First-principles data

- potassium lithium zirconium selenide K2Li2ZrSe4 [C2/m, #12]: HSE calculated minimum direct energy gap 1.67 eV, calculated band gap including spin-orbit coupling 1.59 eV
- silver palladium titanium fluoride AgPdTi2F11 [C2/m, #12]: HSE calculated minimum direct energy gap 2.89 eV
- LiU3O8 [Amm2]: HSE calculated minimum direct energy gap 3.48 eV
- barium cadmium antimonide BaCd2Sb2 [P-3m1, #164]: HSE calculated minimum direct energy gap 0.55 eV, calculated band gap including spin-orbit coupling 0.29 eV, calculated spin-orbit-corrected direct band-gap energy 0.32 eV
- SmInSnBr6 [P312]: HSE (remark: 4f levels left out) calculated minimum direct energy gap 3.56 eV, calculated band gap including spin-orbit coupling 3.29 eV, calculated spin-orbit-corrected direct band-gap energy 3.49 eV
- strontium zinc tungsten oxide Sr2ZnWO6 [Fm-3m, #225]: HSE calculated minimum direct energy gap 4.62 eV, calculated band gap including spin-orbit coupling 4.39 eV, calculated spin-orbit-corrected direct band-gap energy 4.57 eV
- C12H14O6 [P21/c]: r²SCAN+rVV10 calculated minimum direct energy gap 2.44 eV
- CaAg2SiSe4 [I222]: HSE calculated minimum direct energy gap 1.31 eV, calculated band gap including spin-orbit coupling 0.80 eV
- silver tin chloride AgSnCl6 [C2/m, #12]: HSE calculated minimum direct energy gap 1.68 eV, calculated band gap including spin-orbit coupling 1.60 eV
- FeCO3 [C2/c, #15]: GW (G₀W₀@HSE06) calculated minimum direct energy gap 5.21 eV, calculated band gap including spin-orbit coupling 5.21 eV, spectral weight of the quasiparticle peak at the VBM 0.78, renormalisation factor Z at the conduction-band minimum 0.81
- potassium iron aluminum hydride KFeAlH6 [P312, #149]: HSE calculated minimum direct energy gap 3.56 eV, calculated band gap including spin-orbit coupling 3.49 eV
- Zn4AsNCl2 [I-4]: r²SCAN calculated minimum direct energy gap 1.80 eV
- potassium cerium neptunium sulfide K2Ce2NpS6 [C2/m, #12]: HSE calculated minimum direct energy gap 2.36 eV
- BaC2O4 [P-1, #2]: HSE calculated minimum direct energy gap 5.05 eV, calculated band gap including spin-orbit coupling 4.93 eV
- AgVOF4 [P2_1/c, #14]: HSE calculated minimum direct energy gap 3.29 eV, calculated band gap including spin-orbit coupling 3.22 eV
- Sr4Bi2O9 [P21/c]: HSE calculated minimum direct energy gap 2.36 eV, calculated band gap including spin-orbit coupling 2.39 eV, calculated spin-orbit-corrected direct band-gap energy 2.39 eV
- bismuth telluride Bi2Te3 [C2/m, #12]: r²SCAN+rVV10 calculated minimum direct energy gap 0.92 eV, calculated band gap including spin-orbit coupling 0.20 eV; vs experiment: Bi2Te3 (R-3m): smallest direct gap 0.18 eV; Bi2Te3 (rhombohedral tetradymite, R-3m): band gap 0.15 eV (spectroscopy)
- lanthanum silver manganese chloride LaAg2MnCl8 [P-1, #2]: r²SCAN+U+rVV10 calculated minimum direct energy gap 0.58 eV
- SrMg2(PO4)2 [P-3]: HSE calculated minimum direct energy gap 6.69 eV, calculated band gap including spin-orbit coupling 6.69 eV
- barium copper zinc oxide Ba2CuZnO4 [P4/mmm, #123]: HSE calculated minimum direct energy gap 2.62 eV
- ScSbSe3 [R3m]: HSE calculated minimum direct energy gap 1.24 eV, calculated band gap including spin-orbit coupling 0.98 eV, calculated spin-orbit-corrected direct band-gap energy 0.98 eV
- sodium barium platinum hydride Na2BaPtH8 [P-3m1, #164]: HSE calculated minimum direct energy gap 3.22 eV, calculated band gap including spin-orbit coupling 2.17 eV, calculated spin-orbit-corrected direct band-gap energy 3.25 eV
- TlCdCo2Cl8 [P-1]: HSE calculated minimum direct energy gap 0.29 eV, calculated band gap including spin-orbit coupling 0.29 eV
- SrMoO3(SeO3) [P-1, #2]: HSE calculated minimum direct energy gap 3.68 eV, calculated band gap including spin-orbit coupling 3.60 eV